Within DFT (PBEsol), the magnesium tin nitride MgSnN<sub>2</sub> (P3m1) is found to have an E<sub>form</sub> of -0.34 eV per atom.

the lithium hafnium tungsten oxide Li<sub>2</sub>HfWO<sub>6</sub> (C2) ([001] axis strained uniaxially by -0.8%) was studied in DFT (PBE), where its volume per atom equals 12.5 Å3/atom.

Within EAM (force field), L10 FePt is found to have a volume per atom of 12.8 Å3/atom. When it is measured, the volume is 13.80 Å³/atom (diffraction).

GaAlN2 (P3m1) was studied in DFT (PBE), where its lattice parameter along the a axis equals 3.173 Å, its lattice parameter c equals 10.28 Å, its density ρ equals 4.624 g/cc and its mean nearest-neighbour distance equals 1.925 Å.

the zinc tin oxide ZnSnO<sub>2</sub> (Pm) was studied in DFT (PBEsol) (remark: doubtful), where its static k value equals 15.9.

SnSi<sub>3</sub>Ge<sub>4</sub> (Amm2) (at 2 GPa) was studied in GFN1-xTB (tight binding), where its volume per atom equals 23.5 Å3/atom.

the strontium iron tin oxide SrFe<sub>2</sub>SnO<sub>6</sub> (P4/mmm) was studied in DFT (PBE), where its density ρ equals 6.040 g/cc, its mean nearest-neighbour distance equals 2.080 Å, its lattice parameter along the a axis equals 3.844 Å, its lattice parameter c equals 7.702 Å and its mean Sr-site bond distance (CN = 12) equals 2.734 Å.

Within DFT (PBEsol), the tin silicide Sn<sub>3</sub>Si<sub>7</sub> (R3m) ([11-20] axis strained uniaxially by +2%) is found to have a volume per atom of 24.2 Å3/atom.

Within DFT (PBEsol), the calcium hafnium tin oxide Ca<sub>2</sub>HfSnO<sub>6</sub> (P4/mmm) is found to have a density ρ of 5.948 g/cc, a mean nearest-neighbour distance of 2.181 Å, a lattice parameter along the a axis of 4.053 Å, a lattice parameter c of 8.046 Å and a mean Ca-site bond distance (CN = 12) of 2.859 Å.

Within DFT (PBE), the palladium nickel germanide PdNiGe<sub>2</sub> (Pmn2<sub>1</sub>) ([010] axis strained uniaxially by +2.4%) is found to have a computed energy gap of 0.00 eV.

the potassium sodium silver chloride K<sub>4</sub>NaAgCl<sub>6</sub> (Cmmm) (applied [010]–[001] shear of +2.25%) was studied in DFT (PBE), where its ΔE vs. the undeformed cell equals 0.326 meV/atom and its shearing stress equals 0.160 GPa.

Co<sub>2</sub>PI (P-6m2) was studied in DFT (PBE), where its density ρ equals 7.161 g/cc, its mean nearest-neighbour distance equals 2.419 Å, its lattice parameter along the a axis equals 3.389 Å, its lattice parameter c equals 6.428 Å and its mean Co-site bond distance (CN = 4) equals 2.304 Å.

Within DFT (PBE), HfW<sub>3</sub>S<sub>4</sub>O<sub>4</sub> (Cmmm) (with the lattice vectors of HfTi<sub>3</sub>S<sub>4</sub>O<sub>4</sub>) is found to have a mean nearest-neighbour distance of 2.150 Å and a d<sub>avg</sub> (W site to first-shell neighbours) of 2.026 Å.

Within DFT (PBEsol), Pd6GeSi2 (P-6) (+3% biaxial strain in the (0001) plane) is found to have a volume per atom of 14.5 Å3/atom.

Within PET-OMat-S (machine-learned potential), the barium hafnium zirconium oxide Ba<sub>2</sub>HfZrO<sub>6</sub> (Fm-3m) (biaxially strained by +1% in the (001) plane, cell otherwise fixed) is found to have a ΔE vs. the undeformed cell of 3.440 meV/atom and a mean in-plane stress (negative in compression) of 3.558 GPa.

Within DFT (PBEsol), the rubidium lithium tantalum oxide RbLiTa<sub>2</sub>O<sub>6</sub> (Pmm2) ([100] axis strained uniaxially by +1%) is found to have a ΔE vs. the undeformed cell of 1.291 meV/atom and a uniaxial stress σ (positive in tension) of 3.445 GPa.

Within MACE-MPA-0 (machine-learned potential), the tungsten niobium silicide WNbSi<sub>2</sub> (Pmc2<sub>1</sub>) is found to have a volume per atom of 14.8 Å3/atom.

Within DFT (r2SCAN), Fe2Tl2F7 (Imma) is found to have a max. atomic spin moment m<sub>s</sub> of 4.160 Bohr magnetons.

the tantalum telluride TaTe<sub>2</sub> (P6<sub>3</sub>/mmc) was studied in PBE+D3(BJ), where its computed energy gap equals 0.00 eV. Measurements on TaTe2 (C2/m) find a band gap of 0 eV (metallic, no gap).

cubic ZrO<sub>2</sub> (Fm-3m) was studied in DFT (PBEsol), where its incompressibility equals 276 GPa. Measurements on ZrO2 (cubic, Fm-3m) find a bulk modulus of 239 GPa (film, nanostructure, nanocrystalline, 5-10 nm grains, stabilizer-free, derived from indentation, nanoindentation).

the tungsten molybdenum sulfide WMoS<sub>4</sub> (P-6m2) was studied in mBJ, where its computed lowest direct band-gap energy E<sub>dir</sub> equals 1.545 eV. When Mo0.5W0.5S2 (alloy, P63/mmc) is measured, the smallest direct gap is 1.86 eV (300 K, A exciton transition energy, exciton binding not added).

Within DFT (PBEsol), the La-Au-Zn compound La<sub>2</sub>AuZn (P4/mmm) (under biaxial strain of +0.8% in the (001) plane) is found to have an average DOS within approximately ±0.2 eV of the Fermi level of 0.952 states/eV per atom.

Within DFT (r2SCAN), the titanium zirconium nitride TiZrN<sub>2</sub> (P4/mmm) is found to have a volume per atom of 11.0 Å3/atom.

Within DFT (PBEsol), gray tin (Sn) (under biaxial strain of -1% in the (111) plane) is found to have an average DOS within approximately ±0.2 eV of the Fermi level of 0.046 states/eV per atom.